1. CoRu8 (I4/mmm, No. 139): SevenNet-0 (machine-learned potential) formation enthalpy 0.06 eV/atom
2. Mg2ZnS2Te (P3m1, No. 156): GGA-PBEsol formation enthalpy -0.93 eV/atom
3. MgSb2O6 (P-31m): MACE-MPA-0 (machine-learned potential) formation enthalpy -1.88 eV/atom; vs lab value: MgSb2O6 (P42/mnm): formation enthalpy -1733 kJ/mol (at 298 K, from the Gibbs energy and entropy)
4. C3H3BrN2Se3 (P21/m): r2SCAN+rVV10 formation enthalpy 0.22 eV/atom
5. SrCaGe4O10 (P1, No. 1): HSE formation enthalpy -2.18 eV/atom
6. La2YIn3Se6 (C2/m): GGA-PBEsol formation enthalpy -1.30 eV/atom
7. HfVSi (P-62m, No. 189): optPBE-vdW formation enthalpy -0.58 eV/atom
8. Cs2SrClI3 (Immm, No. 71): PET-OMat-S (machine-learned potential) formation enthalpy -1.92 eV/atom
9. TaRuFeIn (F-43m, No. 216): GGA-PBEsol formation enthalpy -0.17 eV/atom
10. NaGaP (C2/m): TM (remark: doubtful: it includes the strain energy of another functional's geometry) formation enthalpy -0.38 eV/atom
11. Fe4Ni2InGa (P-4m2, No. 115): r²SCAN (remark: doubtful: it includes the strain energy of another functional's geometry) formation enthalpy -0.05 eV/atom
12. FeCo4Mn (P6/mmm, No. 191): rVV10 formation enthalpy 0.18 eV/atom
13. Zn2Si2P3Sb (C2, No. 5): r2SCAN+D3(BJ)+SOC (remark: doubtful: it includes the strain energy of another functional's geometry) formation enthalpy -0.25 eV/atom
14. CdSbI (P21/m): rVV10 formation enthalpy -0.43 eV/atom
15. Al3Ga3N5As (P3m1): SevenNet-0 (machine-learned potential) formation enthalpy -0.80 eV/atom
16. La2GaTe (Cmcm, No. 63): r²SCAN formation enthalpy -1.25 eV/atom